{"compound": "Zr2NbSe3Te2S", "space_group": "Cm", "method": "r²SCAN+D3(BJ)", "energy of formation [eV/atom]": -1.21}
{"compound": "AlTiO3", "space_group": "Pnma", "system": "ε_biax = +4.5% in the (001) plane, all other strains zero", "method": "DFT (PBEsol)", "net moment [μB/atom]": 0.20}
{"compound": "Pt3RhLa2Ge4", "space_group": "P-4m2", "method": "PET-OMAD-S (machine-learned potential)", "bulk modulus [GPa]": 134}
{"compound": "Ni9Co2Mn", "space_group": "I4/mmm", "system": "ordered, space group I4/mmm, 67% unlike pairs", "method": "DFT (PBEsol)", "net moment [μB/atom]": 1.04}
{"compound": "Al4In2As5Sb", "space_group": "P3m1", "system": "under biaxial strain of +1% in the (0001) plane", "method": "DFT (PBEsol)", "theoretical band gap [eV]": 0.35}
{"compound": "titanium ditelluride (TiTe2)", "space_group": "Pa-3", "method": "PET-OMat-S (machine-learned potential)", "remark": "doubtful: it includes the strain energy of another functional's geometry", "energy relative to the octahedral (1T) structure [meV/atom]": 294.4}
{"compound": "AuSrAs", "space_group": "P-6m2", "system": "under biaxial strain of +2.4% in the (0001) plane", "method": "LDA (VWN)", "theoretical band gap [eV]": 0.00}
{"compound": "Al8N2P4SbAs", "space_group": "Fmm2", "system": "+4.5% uniaxial strain along [001]", "method": "r2SCAN meta-GGA", "lattice constant a [Å]": 7.432, "lattice constant b [Å]": 7.453, "lattice constant c [Å]": 21.70, "density [g/cm³]": 3.120, "mean distance to the nearest neighbour [Å]": 2.259, "shortest distance from As to its first shell of neighbours [Å]": 2.423}
{"compound": "Rh2Nb", "space_group": "Fd-3m", "system": "lattice fixed to that of NbCo2", "method": "r2SCAN meta-GGA", "theoretical band gap [eV]": 0.00}
{"compound": "Zn3Hg2MgTe6", "space_group": "Cm", "method": "DFT-LDA", "theoretical band gap [eV]": 0.31}
{"compound": "Mo8NbTa", "space_group": "P4/m", "system": "under biaxial strain of +0.5% in the (100) plane", "method": "r2SCAN meta-GGA", "lattice constant c [Å]": 3.190, "density [g/cm³]": 10.69, "mean distance to the nearest neighbour [Å]": 2.737, "shortest distance from Ta to its first shell of neighbours [Å]": 2.772, "longest distance from Ta to its first shell of neighbours [Å]": 2.788, "strain normal to the (100) plane [%]": -0.496}
{"compound": "FeS", "space_group": "P-6m2", "method": "PET-OMat-S (machine-learned potential)", "remark": "not the ground state", "bulk modulus [GPa]": 114, "measured": "FeS (P-62c): bulk modulus = 73 GPa (300 K, compression data)"}
{"compound": "InScY2N4", "space_group": "C2/m", "method": "DFT (PBEsol)", "mean electron mass [m_e]": 0.37}
{"compound": "PdScLiGe", "space_group": "P4/nmm", "method": "r2SCAN meta-GGA", "volume [Å³/atom]": 16.7}
{"compound": "NbTa5C3", "space_group": "P31m", "method": "DFT-LDA", "theoretical band gap [eV]": 0.00}
{"compound": "cubic niobium carbide", "system": "under biaxial strain of -0.8% in the (110) plane", "method": "WC", "density of states within about 0.2 eV of the Fermi level [states/eV per atom]": 0.365, "mean Fermi velocity [10⁵ m/s]": 8.063}
{"compound": "HgLi2SiS2Se2", "space_group": "Aem2", "method": "PBE0", "theoretical band gap [eV]": 3.63}
{"compound": "Al2InScN4", "space_group": "P4/mmm", "method": "DFT (PBEsol)", "bulk modulus [GPa]": 219}
{"compound": "Al4CuNiRh2", "space_group": "Amm2", "method": "PET-OMat-S (machine-learned potential)", "energy of formation [eV/atom]": -0.74}
{"compound": "Al2AgSe4", "space_group": "P-42m", "method": "DFT (PBEsol)", "volume [Å³/atom]": 24.5}
{"compound": "Ga3MnSr", "space_group": "Pm-3m", "method": "DFT-LDA", "remark": "doubtful: it includes the strain energy of another functional's geometry", "energy of formation [eV/atom]": -0.33}
{"compound": "D022 Pd3Nb", "space_group": "I4/mmm", "method": "DFT (PBEsol)", "volume [Å³/atom]": 15.0, "measured": "volume = 15.01 Å³/atom (diffraction)"}
{"compound": "RhNi5MnTa", "space_group": "Pmmm", "method": "PET-OMat-S (machine-learned potential)", "volume [Å³/atom]": 12.3}
{"compound": "CuCo5Nb6", "space_group": "Immm", "method": "BEEF-vdW", "density of states within about 0.4 eV of the Fermi level [states/eV per atom]": 0.903, "spin polarisation near the Fermi level [%]": 9.19, "largest spin moment on one atom [μB]": 1.406}
{"compound": "L12 Pt3Sn", "space_group": "Pm-3m", "system": "-2% uniaxial strain along [111]", "method": "AM05", "density of states within about 0.2 eV of the Fermi level [states/eV per atom]": 0.308, "mean Fermi velocity [10⁵ m/s]": 3.069, "energy relative to the unstrained cell [meV/atom]": 4.464, "uniaxial stress, positive in tension [GPa]": -4.556}
{"compound": "Al2CuIr", "space_group": "Cmme", "system": "uniaxial [010] strain of -1.6%", "method": "HSEsol", "density of states within about 0.2 eV of the Fermi level [states/eV per atom]": 0.053, "energy relative to the unstrained cell [meV/atom]": 3.540, "uniaxial stress, positive in tension [GPa]": -5.408}
{"compound": "Zn4Ru4MgLi3", "space_group": "Cm", "method": "PET-OMat-S (machine-learned potential)", "remark": "without LO-TO splitting", "top optical phonon [cm-1]": 506}
{"compound": "Tl2GeSe3", "space_group": "P-1", "method": "r2SCAN meta-GGA", "remark": "doubtful", "mean electron mass [m_e]": 0.44}
{"compound": "MgPb2Se3", "space_group": "Immm", "method": "DFT-LDA", "hole mass (harmonic mean over directions) [m_e]": 0.180}
{"compound": "RbCsBr2F4", "space_group": "R-3m", "method": "r2SCAN meta-GGA", "elastic constant C13 [GPa]": 16.63, "elastic constant C33 [GPa]": 47.65, "elastic constant C44 [GPa]": 11.90, "Poisson's ratio (Hill average)": 0.320, "longitudinal speed of sound in a polycrystal [km/s]": 2.754, "transverse speed of sound in a polycrystal [km/s]": 1.417}
{"compound": "Zn3Cd2Se3Te2", "space_group": "R3m", "system": "1 GPa", "method": "r2SCAN meta-GGA", "lattice constant a [Å]": 4.225, "lattice constant c [Å]": 52.34, "density [g/cm³]": 5.622, "mean distance to the nearest neighbour [Å]": 2.554}
{"compound": "Cu3MoSe4", "space_group": "P-43m", "method": "PET-OMat-S (machine-learned potential)", "lowest optical phonon at the zone centre (negative if imaginary) [cm⁻¹]": 73.81}